DFT results

With vdW-DF3-opt2, we obtain for HfTa3Rh4 in Cm an average DOS within approximately ±0.2 eV of the Fermi level of 0.778 states/eV per atom.
With rMS-RPBEl, we obtain for TlCdRhBr6 in P312 a cell volume per atom of 36 Å³/atom.
Calculations on SrMoIr in P4/nmm with DFT-PBEsol yield a formation energy of 0.0 eV atom⁻¹.
With DFT (r2SCAN), we obtain for Al3PSb2 in I-4m2 (-1% biaxial strain in the (110) plane) a lattice constant a of 4.202 angstrom, a c of 17.64 angstrom, a crystal density of 3.792 g/cm³, an avg. NN distance rNN of 2.536 angstrom, a minimum distance from Al to its nearest neighbors of 2.443 angstrom and a longest Al bond length in the first coordination shell of 2.630 angstrom.
Calculations on SrAs2Se3S in P1 with DFT (r2SCAN) yield a directionally averaged hole effective mass (harmonic mean) of 1.399 m_0, a maximum zone-centre vibrational frequency of the computational cell of 386.9 cm-1 and an E_mix (ref. SrAs2S4 and SrAs2Se4, both P1) of -10.86 meV per atom.
Calculations on Ti2GaN in R-3m with hybrid DFT (HSE06) yield a θD from elastic constants of 620.0 K.
Calculations on MgCdZn3S5 in R3m (-2% biaxial strain in the (0001) plane) with DFT (r2SCAN) yield a strain energy per atom of 7.085 meV per atom and a mean in-plane normal stress in the tension-positive convention of -2.731 GPa.
Experiment gives BaO (Fm-3m) a highest zone-centre phonon of 146 cm⁻¹ (infrared TO mode). With DFT-PBEsol, we obtain for B8 BaO (remark: without LO-TO splitting) a highest-frequency Γ mode without LO–TO splitting of 427 cm-1.